Computed values

* CoPtNi₂Si₄ (cobalt platinum nickel silicide) in Pm, -1% isotropic strain within the (010) plane: PET-OMat-S (machine-learned potential) volume 12.8 Å³ per atom
* NaSiVO₅ in C2/c: PBE+U volume 11.4 Å³ per atom
* LaAgZnAs₂ (lanthanum silver zinc arsenide) in P3m1: DFT-PBE volume 23.2 Å³ per atom
* L12 Fe3Pt in Pm-3m, at 6 GPa: MEAM (force field) volume 12.3 Å³ per atom [experiment: Fe3Pt (Pm-3m) at ambient pressure: volume 14.49 Å³/atom (diffraction)]
* PbSe (lead selenide) in F4̄3m: GFN1-xTB (tight binding) volume 36.7 Å³ per atom [experiment: PbSe (Fm-3m): volume 28.71 Å³/atom (diffraction)]
* Cs₄SnS₄ (cesium tin sulfide) in P4̄3m, +1.5% strain applied along the [110] axis: DFT-PBE volume 40.4 Å³ per atom
* inverse spinel MgGa₂O₄ in Imma: SevenNet-0+D3(BJ) (machine-learned potential) volume 10.3 Å³ per atom
* TaNbMo₄P₆ (tantalum niobium molybdenum phosphide) in Cm, -3% isotropic strain within the (100) plane: DFT (r2SCAN) volume 14.4 Å³ per atom